BaTiS3 [Cmc21] was studied in HSE, where its theoretical VBM–CBM gap equals 0.6 eV. Measurements on BaTiS3 (quasi-1D hexagonal, P63cm) find a band gap of 0.35 eV (polarised infrared transmission).